DFT results

delta′-niobium nitride by TPSS => D(E) averaged from about 0.2 eV below to about 0.2 eV above E_F 0.202 states/eV per atom, average Fermi velocity 4.395 10⁵ m/s
Lu3Ag2Al [P-3m1] by r²SCAN => D(E) averaged from about 0.2 eV below to about 0.2 eV above E_F 0.587 states/eV per atom, ħω_p (directional average) 4.190 eV, unscreened plasma energy in the basal plane 4.399 eV, unscreened plasma frequency along c 3.736 eV, direction-averaged resistivity scaling figure of merit (ρ_0λ) 14.14 10⁻¹⁶ Ω m², basal-plane resistivity scaling figure of merit (ρ_0λ) 12.94 10⁻¹⁶ Ω m²
tetragonal Cu2Nb [I4/mmm, no. 139] by GGA-PBEsol => D(E) averaged from about 0.2 eV below to about 0.2 eV above E_F 0.693 states/eV per atom, average Fermi velocity 5.843 10⁵ m/s, isotropic shear modulus μ (Hill approximation) 60.77 GPa, aggregate Young's modulus Y (VRH) 163.3 GPa, elastic tensor component C11 241.5 GPa, elastic tensor component C12 134.9 GPa
hexagonal CuNi2Ru [P-6m2, no. 187], +1% biaxial strain in (11-20), no Poisson relaxation by r²SCAN => D(E) averaged from about 0.2 eV below to about 0.2 eV above E_F 1.011 states/eV per atom, average Fermi velocity 3.401 10⁵ m/s, E_strained − E_unstrained 3.708 meV per atom, mean in-plane stress σ_∥ (positive = tensile) 4.885 GPa
orthorhombic Pb2Si [Imma, no. 74] by r²SCAN => D(E) averaged from about 0.2 eV below to about 0.2 eV above E_F 0.480 states/eV per atom
hexagonal AlNiY [P-62m, no. 189] by HSE06 => D(E) averaged from about 0.2 eV below to about 0.2 eV above E_F 0.614 states/eV per atom
monoclinic CdSn3Sr2 [Cm, no. 8] by rev-vdW-DF2 => D(E) averaged from about 0.2 eV below to about 0.2 eV above E_F 0.392 states/eV per atom
orthorhombic Bi3Sn [Pmm2, no. 25] by HSEsol => D(E) averaged from about 0.2 eV below to about 0.2 eV above E_F 0.418 states/eV per atom
CaGeN [P4/nmm], +1% uniaxial strain along [001] by SCAN => D(E) averaged from about 0.2 eV below to about 0.2 eV above E_F 0.164 states/eV per atom
tetragonal B2BaCPt2 [I4/mmm, no. 139] by r²SCAN => D(E) averaged from about 0.2 eV below to about 0.2 eV above E_F 0.150 states/eV per atom, ħω_p (directional average) 3.518 eV, unscreened plasma energy in the basal plane 3.526 eV, unscreened plasma frequency along c 3.503 eV, direction-averaged resistivity scaling figure of merit (ρ_0λ) 28.37 10⁻¹⁶ Ω m², basal-plane resistivity scaling figure of merit (ρ_0λ) 28.90 10⁻¹⁶ Ω m²
hexagonal C2CdSiZr4 [P-6m2, no. 187], constrained to the Zr4InSiC2 lattice by GGA-PBEsol => D(E) averaged from about 0.2 eV below to about 0.2 eV above E_F 0.530 states/eV per atom
Hf2W3 [R-3m] by OFR2 => D(E) averaged from about 0.2 eV below to about 0.2 eV above E_F 0.906 states/eV per atom
tetragonal AuIrV4 [P4/mmm, no. 123] by GGA-PBEsol => D(E) averaged from about 0.2 eV below to about 0.2 eV above E_F 1.541 states/eV per atom, elastic tensor component C11 245.8 GPa, elastic tensor component C12 250.7 GPa, elastic tensor component C13 190.7 GPa, elastic tensor component C33 262.4 GPa, elastic tensor component C44 67.40 GPa
hexagonal AgNTi3 [P6_3/mmc, no. 194] by AM05 => D(E) averaged from about 0.2 eV below to about 0.2 eV above E_F 0.870 states/eV per atom
D019 Fe3Ga [P6_3/mmc, no. 194], (10-10)-plane biaxial strain: +0.8% by optB86b-vdW => D(E) averaged from about 0.2 eV below to about 0.2 eV above E_F 0.772 states/eV per atom, spin polarization near E_F 6.31 %, maximum local spin moment 2.162 Bohr magnetons; vs measured: unstrained Fe3Ga (Fm-3m): ordered moment = 1.7 μB (for Fe)
cubic CoCrFePb [F-43m, no. 216], constrained to the CrFeCoGe lattice by HISS => D(E) averaged from about 0.2 eV below to about 0.2 eV above E_F 0.349 states/eV per atom, spin polarization near E_F 41.32 %, maximum local spin moment 3.497 Bohr magnetons
cubic Na (sodium) [Im-3m, no. 229], -2.25% biaxial strain in (111), no Poisson relaxation by r²SCAN+D3(BJ)-ATM => D(E) averaged from about 0.2 eV below to about 0.2 eV above E_F 0.424 states/eV per atom, average Fermi velocity 11.38 10⁵ m/s, ħω_p (directional average) 6.331 eV, unscreened plasma energy in the basal plane 6.336 eV, unscreened plasma frequency along c 6.322 eV, direction-averaged resistivity scaling figure of merit (ρ_0λ) 13.55 10⁻¹⁶ Ω m²; vs measured: unstrained Na (Im-3m): plasma energy = 5.91 eV (from optical plasma edge, core polarisation neglected); unstrained Na (bcc, Im-3m): plasma energy = 5.71 eV (optical)
B33 NiTi, (001)-plane biaxial strain: -1.5% by r²SCAN => D(E) averaged from about 0.2 eV below to about 0.2 eV above E_F 0.495 states/eV per atom, average Fermi velocity 2.531 10⁵ m/s, E_strained − E_unstrained 3.572 meV per atom, mean in-plane stress σ_∥ (positive = tensile) -3.113 GPa
PtCu2Al [P4/mmm] by BLYP => D(E) averaged from about 0.2 eV below to about 0.2 eV above E_F 0.396 states/eV per atom, average Fermi velocity 6.912 10⁵ m/s
orthorhombic Al3Ir2Rh [Cmmm, no. 65], +2% biaxial strain in (001), no Poisson relaxation by HSE06 => D(E) averaged from about 0.2 eV below to about 0.2 eV above E_F 0.194 states/eV per atom, E_strained − E_unstrained 17.91 meV per atom, mean in-plane stress σ_∥ (positive = tensile) 10.30 GPa
cubic AlOSr3 [Pm-3m, no. 221] by LDA => D(E) averaged from about 0.2 eV below to about 0.2 eV above E_F 1.032 states/eV per atom, isotropic shear modulus μ (Hill approximation) 22.41 GPa, aggregate Young's modulus Y (VRH) 58.12 GPa, elastic tensor component C11 64.06 GPa, elastic tensor component C12 39.45 GPa, elastic tensor component C44 33.45 GPa
orthorhombic CuIrTi [Cmcm, no. 63] by r²SCAN => D(E) averaged from about 0.2 eV below to about 0.2 eV above E_F 0.328 states/eV per atom
tetragonal ordered Hf0.8Zr0.2 [I4/m, no. 87] by GGA-PBEsol => D(E) averaged from about 0.2 eV below to about 0.2 eV above E_F 1.433 states/eV per atom, isotropic shear modulus μ (Hill approximation) 43.39 GPa, aggregate Young's modulus Y (VRH) 114.4 GPa, elastic tensor component C11 152.1 GPa, elastic tensor component C12 73.39 GPa, elastic tensor component C13 88.44 GPa
hexagonal HfPd2Si [P6_3/mmc, no. 194] by HSE06 => D(E) averaged from about 0.2 eV below to about 0.2 eV above E_F 0.492 states/eV per atom
rhombohedral SSiTe [R-3m, no. 166], (0001)-plane biaxial strain: +1.5% by rVV10 => D(E) averaged from about 0.2 eV below to about 0.2 eV above E_F 0.405 states/eV per atom, E_strained − E_unstrained 4.720 meV per atom, mean in-plane stress σ_∥ (positive = tensile) 2.054 GPa
TiS2 [R3m] by GFN1-xTB (tight binding) (remark: doubtful: it relaxed to a cell whose proportions differ from the given one's by over 8%) => D(E) averaged from about 0.2 eV below to about 0.2 eV above E_F 1.354 states/eV per atom, average Fermi velocity 0.556 10⁵ m/s
Zr2CuAs4 [P-4m2] by LDA => D(E) averaged from about 0.2 eV below to about 0.2 eV above E_F 0.248 states/eV per atom
tetragonal CoCu5 [P4/mmm, no. 123], constrained to the CoPt5 lattice by PBEsol+SOC => D(E) averaged from about 0.2 eV below to about 0.2 eV above E_F 0.749 states/eV per atom, maximum local spin moment 1.876 Bohr magnetons, largest magnitude of the atomic orbital moment μ_L 0.151 Bohr magnetons
tetragonal AgCrHf [P4/nmm, no. 129] by BLYP => D(E) averaged from about 0.2 eV below to about 0.2 eV above E_F 0.688 states/eV per atom
hcp barium by GGA-PBEsol => D(E) averaged from about 0.2 eV below to about 0.2 eV above E_F 1.532 states/eV per atom, average Fermi velocity 2.747 10⁵ m/s, isotropic shear modulus μ (Hill approximation) 4.51 GPa, aggregate Young's modulus Y (VRH) 11.49 GPa, elastic tensor component C11 15.08 GPa, elastic tensor component C12 10.47 GPa; vs measured: Ba (A2, Im-3m): shear modulus = 4.86 GPa (298 K); Ba (bcc, Im-3m): Young's modulus = 12.9 GPa
Au3Ag2 [C2/m] by r²SCAN-L => D(E) averaged from about 0.2 eV below to about 0.2 eV above E_F 0.258 states/eV per atom
L12 Pt3Sn [Pm-3m], +2% biaxial strain in the (001) plane, other dimensions held by r²SCAN+SOC => D(E) averaged from about 0.2 eV below to about 0.2 eV above E_F 0.333 states/eV per atom, average Fermi velocity 2.541 10⁵ m/s, E_strained − E_unstrained 18.02 meV per atom, mean in-plane stress σ_∥ (positive = tensile) 8.435 GPa